First-principles data

When rutile vanadium dioxide is calculated with GGA-PBE, the density of states within about 0.2 eV of the Fermi level is 0.505 states/eV per atom, the spin polarisation near the Fermi level is 99.17 % and the largest spin moment on one atom is 1.046 μB.
When In3N8V3 (Pm) ((001)-plane biaxial strain: +2.4%) is calculated with LDA (remark: doubtful), the hole mass (harmonic mean over directions) is 1.517 m_e.
Measurements on unstrained BaO (Fm-3m) find a static permittivity of 34 (at 248 and 333 K, 600 MHz). We ran GGA-PBE on NiAs-type barium oxide ((0001)-plane biaxial strain: +0.5%) (remark: doubtful) and found that its static dielectric constant is 32.4.
As measured, Mg0.5Zn0.5O (alloy, P63mc) has a band gap of 4.5 eV (film). When ordered Mg0.5Zn0.5O (Cm) (+2% biaxial strain parallel to (100), zero out-of-plane strain) is calculated with r2SCAN+rVV10, the theoretical smallest direct gap is 2.400 eV.
We ran r²SCAN on Hf3CrN4 (C2/m) and found that its net magnetic moment is 0.19 μB/atom.
Experimentally, Ru (P63/mmc) has a shear modulus of 191.1 GPa (single crystal, Hill average of measured single-crystal constants). Experimentally, Ru (cph, P63/mmc) has a Young's modulus of 417 GPa. When Ru (Fm-3m) is calculated with GGA-PBEsol, the density of states within about 0.2 eV of the Fermi level is 1.052 states/eV per atom, the mean Fermi velocity is 6.926 10⁵ m/s, the shear modulus (Hill average) is 199.6 GPa, the Young's modulus (Hill average) is 501.5 GPa, the elastic constant C11 is 516.9 GPa and the elastic constant C12 is 256.0 GPa.
When La2O9Sc3Y (P4/mmm) is calculated with LDA, the theoretical smallest direct gap is 2.480 eV.
We ran GGA-PBE on MoN (molybdenum mononitride) (P6_3/mmc) (-3% axial strain in the [0001] direction) and found that its mean transverse strain is 0.845 %.
We ran SevenNet-l3i5 (machine-learned potential) on Ag3Au5 (I4/mmm) ((110)-plane biaxial strain: -1%) and found that its volume is 18.0 Å³/atom.
We ran WC on GeIr2Ni2Si (P3m1) and found that its density of states within about 0.2 eV of the Fermi level is 0.639 states/eV per atom.
When Y3V8MnGe10 (Cm) is calculated with GGA-PBE, the volume is 16.1 Å³/atom.
When GaIn4PSb4 (Cm) is calculated with GGA-PBE, the shortest distance from Sb to its first shell of neighbours is 2.684 Å and the longest distance from Sb to its first shell of neighbours is 2.886 Å.